Calculated properties

revTPSS run on GeSi4 in #12, bismuth substitutional on germanium, site fraction 1/6 (remark: doubtful: it includes the strain energy of another functional's geometry) finished: substitution energy E_sub = 1.73 eV
RPBE run on vacancy-ordered double perovskite Cs2SnCl6 in Fm-3m, Sr substituting for Cs, 1 in 8 (remark: doubtful: it includes the strain energy of another functional's geometry) finished: substitution energy E_sub = -0.68 eV
DFT (PBEsol) run on Fe9In2GeC3 in #164 finished: cell volume per atom = 10.8 A^3/atom
DFT (PBEsol) run on NiCu3(11-20) in #166, 5.0 Å thin film finished: magnetic moment = 0.10 μB/atom
DFT (r2SCAN) run on TaNb3Se8 in P2/m, neutral Se vacancy (site 4 of 4), 24-atom cell finished: density of states N(E) averaged over approximately EF ± 0.4 eV = 0.568 states/eV per atom
DFT (PBE) run on Hf2ZrMoPb2(001) in #71, 15.1 Å thin film finished: work function = 4.15 eV
DFT (PBEsol) run on Al2CS in #160 (remark: doubtful: it includes the strain energy of another functional's geometry) finished: ΔEf = -0.45 eV atom⁻¹
HSE06@PBE run on InP finished: calculated min. direct gap = 1.335 eV; vs observed: band gap 1.3 eV (p-type)
r2SCAN+D3(BJ) run on 2H-SnS2 in #164, nanosheet, 1 monolayer (remark: doubtful: it includes the strain energy of another functional's geometry) finished: ΔEf = -0.54 eV atom⁻¹
PBE+D3(BJ) run on Li(110) in #229, 14.6 Å thin film finished: density of states N(E) averaged over approximately EF ± 0.2 eV = 0.482 states/eV per atom
hybrid DFT (HSE06) run on TiSnO4(100) in #65, 10.0 Å thin film finished: calculated min. direct gap = 2.493 eV
DFT (PBE) run on Sb2Se3 in #62, titanium substitutional on antimony (6-fold site), with 12.5% titanium finished: total spin magnetic moment of the cell = 1 Bohr magnetons, maximum local spin moment = 0.621 Bohr magnetons
HSE06@PBE run on Mg2SnSiAs4 in C2, under -3% of biaxial strain in the (110) plane finished: calculated largest energy gap near the Fermi level = 1.797 eV, calculated highest occupied to lowest unoccupied eigenvalue gap = 1.797 eV
DFT (r2SCAN) run on Ru2B3 in #194, neutral ruthenium-on-boron antisite defect (6-fold site), supercell of 40 atoms finished: mean radial shift ⟨Δr⟩ of the defect's first neighbours (negative if inward) = 0.178 Å, maximum host-atom displacement = 0.179 Å
DFT (r2SCAN) run on PtSn4(110) in #68, 11.2 Å thin film finished: density of states N(E) averaged over approximately EF ± 0.2 eV = 0.415 states/eV per atom
PW91 run on RuRhAgAl(110) in #216, 8.7 Å thin film finished: calculated bandgap energy = 0.00 eV
r2SCAN+D3(BJ) run on CdTe, neutral native tellurium interstitial, supercell of 32 atoms, under cadmium-rich conditions (remark: doubtful: it includes the strain energy of another functional's geometry) finished: formation enthalpy = 2.48 eV
DFT (PBEsol) run on HfZrN2 in P-6m2, (11-20) surface, 6.3 Å film finished: work function = 3.77 eV
DFT (r2SCAN) run on Cd3Se2S in #9 finished: theoretical density = 5.280 g/cm3, average nearest-neighbor distance ⟨dNN⟩ = 2.584 Å, lattice parameter a = 7.406 Å, b-axis length = 12.83 Å, c lattice constant = 7.402 Å, interaxial angle β in the conventional cell = 109.4 degrees
r2SCAN+rVV10 run on Cu2SO4 in Fddd, neutral S-on-Cu antisite, 28-atom cell finished: total spin magnetic moment of the cell = 1 Bohr magnetons, maximum local spin moment = 0.397 Bohr magnetons
DFT (PBE) run on GeSiP2, selenium substitutional on phosphorus (site 5 of 6) in a sheet, with 16.7% selenium (remark: doubtful) finished: work function = 4.10 eV
HSE06@PBE run on Ga3AlN4(11-20) in #156, 6.3 Å thin film finished: ionization potential (IP) = 6.75 eV
DFT (LDA) run on As2STe2(010) in #8, 3.9 Å thin film finished: ionization potential (IP) = 5.56 eV
DFT (r2SCAN) run on K5Sr2P3 in #139 finished: B0 = 22 GPa
DFT (PBEsol) run on GaB2Al3N6 in #157, neutral boron vacancy, supercell of 36 atoms (remark: doubtful) finished: total spin magnetic moment of the cell = 3 Bohr magnetons
DFT (r2SCAN) run on InGaSe2 in R3m, sheet, 3 layers (remark: doubtful) finished: electron affinity χ = 4.88 eV
DFT (PBEsol) run on W2GeSi3(010) in #38, 9.1 Å thin film finished: surface energy per unit area = 2.35 J/m2
DFT (PBEsol) run on mattagamite (CoTe2), (010)-oriented surface, 12.6 Å thin film (remark: doubtful: it includes the strain energy of another functional's geometry) finished: surface energy per unit area = 0.54 J/m2
DFT (PBE) run on cubic Laves phase CaPt2 finished: density of states N(E) averaged over approximately EF ± 0.4 eV = 0.581 states/eV per atom
DFT (PBEsol) run on Nb2O5 in #59 finished: cell volume per atom = 13.9 A^3/atom; vs observed: Nb2O5 (C2/c): volume 11.91 Å³/atom (diffraction)
PBE+D3(BJ) run on NbWSe4 in #187, -2.4% biaxial strain in the (0001) plane finished: density of states N(E) averaged over approximately EF ± 0.4 eV = 0.424 states/eV per atom
PET-OMat-S (machine-learned potential) run on FeCSe3 in #167, aluminum substitutional on carbon, site fraction 1/6 finished: substitution energy E_sub = -3.29 eV